Simulation summary

[r2SCAN meta-GGA] Cr2N in P21/c: calculated band gap = 0.00 eV; vs observed: Cr2N (P-31m): band gap = 0 eV (metallic, no gap)
[r2SCAN meta-GGA] Ti2B2N in No. 166: density = 4.88 g/cm³, cohesive energy = 6.68 eV/atom, states at Fermi level = 0.336 per eV per atom
[r²SCANh] Na3AgAu2Se3 in No. 11: calculated band gap = 2.43 eV
[G0W0 from r²SCAN, with spin-orbit coupling where it matters, at 300 K] MgAl2BiSbTe in No. 156, start: r²SCAN, carriers: holes: density-of-states mass of the holes by G0W0 = 0.37 mₑ
[r²SCAN+rVV10] YNb3S6 in No. 182: shear modulus = 59 GPa, Young's modulus = 145 GPa
[HSE06 hybrid DFT] monoclinic tridymite (SiO2) in Cc: calculated least direct gap = 7.52 eV; vs observed: SiO2 (P42/mnm): optical gap = 8.75 eV (single crystal, 290 K, optical absorption threshold)
[r2SCAN meta-GGA] SrCaTi2Pd4Sb4 in No. 82: volume = 22.3 Å³/atom
[r²SCAN+U] NaCuO2 in Pmmn: density = 4.48 g/cm³, energy above competing phases = 42 meV/atom